Calculated properties

formula  symmetry  system  theory  remark  highest-frequency Γ mode without LO–TO splitting [cm⁻¹]  experiment
EuNi2Ga  P63/mmc  -  HISS  without LO-TO splitting  254  -
WTaCo3Ir  R3m  -  DFT-r2SCAN  without LO-TO splitting  378  -
Al2 Fe1 Hf2 Ir2 Mn1  P-4m2  -  rVV10  without LO-TO splitting  312  -
Al2 Ir2 Mn1 Ni1 Zr2  P-4m2  -  DFT-r2SCAN  without LO-TO splitting  340  -
C2H4N2S2  P2_1/c  at 3 GPa  r2SCAN+D3(BJ)  without LO-TO splitting  3165  -
Au3 Pt2 Y3  P-62m  -  SevenNet-0 (machine-learned potential)  without LO-TO splitting  153  -
BaAu  Pm-3m  -  DFT-PBEsol  without LO-TO splitting  80  -
MnTiZr6  P-6m2  -  MACE-MPA-0 (machine-learned potential)  without LO-TO splitting  156  -
Mn2AlZn  P4/mmm  -  SevenNet-0 (machine-learned potential)  without LO-TO splitting  291  -
Ta5 Zr2  I4/mmm  -  MACE-MPA-0 (machine-learned potential)  without LO-TO splitting  142  -
Ga2SeS  R3m  +2% biaxial strain in the (0001) plane, other dimensions held  PET-OMat-S+D3(BJ) (machine-learned potential)  without LO-TO splitting  315  unstrained GaSe0.5S0.5 (alloy, layered hexagonal, P63/mmc): highest zone-centre phonon 340 cm⁻¹ (Raman spectroscopy)
Ti2CrPt9  P4/mmm  -  MACE-MPA-0 (machine-learned potential)  without LO-TO splitting  242  -
C10H10AuN2Te8  P-1  -  rVV10  without LO-TO splitting  3030  -
Mo1 Nb2 Ta1 W4  R-3m  -  DFT-HSE06  without LO-TO splitting  255  -
Br6 K1 Mn1  R-3  -  PET-OMat-S (machine-learned potential)  without LO-TO splitting  235  -
Ba2Mo2NO5  P4/mmm  -  DFT-PBEsol  without LO-TO splitting  664  -